Calculations on α-MoO3 (space group Pnma) with MS2 yield a unit-cell parameter a of 15.109 angstrom, a cell length b of 3.675 angstrom and a unit-cell edge length c of 3.908 angstrom. Experiment gives it a = 3.962, b = 13.86, c = 3.697 Å (alpha, orthorhombic layered, powder, Pbnm setting, diffraction, on the paper's own axes).

Calculations on Cu2Rb2S4Ti (space group P42/mcm, #132) with PBE0 yield a unit-cell parameter a of 5.646 angstrom and a unit-cell edge length c of 13.312 angstrom. Measurements on it find a = 5.605, c = 13.154 Å (153 K, X-ray diffraction).

Calculations on orthorhombic BaI2 (space group Pnma, #62) with revTPSS yield a unit-cell parameter a of 8.916 angstrom, a cell length b of 5.320 angstrom and a unit-cell edge length c of 10.729 angstrom. In experiments on BaI2 (Pnma), a = 8.922, b = 5.304, c = 10.695 Å (quoted from Brackett et al., on the paper's own axes).

Calculations on CoF2 (space group P42/mnm) with PBEsol yield a unit-cell parameter a of 4.621 angstrom and a unit-cell edge length c of 3.186 angstrom. In the lab, it shows a = 4.7, c = 3.19 Å (rutile).

Calculations on RuIn3 (space group P42/mnm) with PBE+D3 yield a unit-cell parameter a of 7.025 angstrom and a unit-cell edge length c of 7.254 angstrom. Experiment gives it a = 7.003, c = 7.247 Å (diffraction).

With BEEF-vdW, we obtain for half-Heusler HfPdSn a unit-cell parameter a of 6.388 angstrom. Experiment gives it a = 6.299 Å (diffraction).

Calculations on Tl4Ta2S11 (space group P-1) with rev-vdW-DF2 yield a unit-cell parameter a of 7.783 angstrom, a cell length b of 8.864 angstrom, a unit-cell edge length c of 13.321 angstrom, an α of 72.86 °, an angle between the a and c axes of 88.64 ° and an angle between the a and b axes of 85.97 °.

Calculations on skutterudite CeFe4P12 with LDA yield a unit-cell parameter a of 7.657 angstrom. As measured, it has a = 7.792 Å (filled skutterudite, X-ray diffraction).

Calculations on BrCsI2Pb (space group Pnma, #62) with PBE0 yield a unit-cell parameter a of 9.063 angstrom, a cell length b of 11.750 angstrom and a unit-cell edge length c of 8.723 angstrom.

Calculations on Gd2O3 (space group Ia-3) with PBE0 yield a unit-cell parameter a of 10.804 angstrom. Experimentally, it has a = 10.812 Å (C-rare earth (bixbyite), not the stable form).

With PBE, we obtain for delta-NTa a unit-cell parameter a of 4.417 angstrom. Experimentally, NTa (Fm-3m) has a = 4.336 Å (δ, NaCl type, 298 K).

With PBE0, we obtain for CuMnO2 (space group C2/m, #12) a unit-cell parameter a of 5.679 angstrom, a cell length b of 2.874 angstrom, a unit-cell edge length c of 5.876 angstrom and an angle between the a and c axes of 104.11 °. Measurements on CuMnO2 (C2/m) find a = 5.592, b = 2.883, c = 5.892 Å (on the paper's own axes).